Calculated properties

(0001)-oriented 1T-vanadium(IV) selenide surface (P-3m1); r2SCAN+rVV10; work function φ 5.40 eV; vs experiment: VSe2 (P-3m1): work function = 5 eV (film, 1 layer, 300 K, synchrotron photoemission)
LiPt2Al (P21), (10-1) surface; DFT (r2SCAN); work function φ 3.40 eV
(0001)-oriented Pb3 Si1 Zr5 surface (P6_3/mcm); DFT (r2SCAN); work function φ 3.48 eV
(010)-oriented Fe1 Nb1 Te2 surface (Pmna); DFT (r2SCAN); work function φ 4.48 eV
(110)-oriented Fe1 Mn1 Pd2 surface (P4/mmm); DFT (r2SCAN); work function φ 4.32 eV
(140)-oriented Co1 Ni2 Si3 V3 surface (Amm2); DFT (r2SCAN); work function φ 4.52 eV
LuNi3H (Pm-3m), (221) surface, no spin; DFT (r2SCAN); work function φ 4.03 eV
(11-28)-oriented As2 Ni1 Zr2 surface (P6_3/mmc), non-spin-polarized; DFT (r2SCAN); work function φ 3.85 eV
Sc5Co4Pd6Al4Sb (I-4), (110) surface; DFT (r2SCAN); work function φ 3.80 eV
(310)-oriented Al4 Lu1 Mn2 surface (I4/mmm); DFT (r2SCAN); work function φ 4.07 eV
ScCoPdSn (P4/nmm), (112) surface; DFT (PBEsol); work function φ 4.03 eV
(001)-oriented As1 Fe1 Ni1 Sb1 surface (P2_1/m); DFT (r2SCAN); work function φ 4.75 eV
(10-10)-oriented Ir1 Mn3 surface (P6_3/mmc); DFT (r2SCAN); work function φ 4.35 eV
Co4Pd (C2/c), (010) surface; r2SCAN+rVV10; work function φ 4.82 eV
SrPtH3 (Pm-3m), (211) surface; DFT (r2SCAN); work function φ 2.90 eV
(041)-oriented C1 La1 Mn2 Si1 surface (Cmcm); DFT (r2SCAN); work function φ 3.23 eV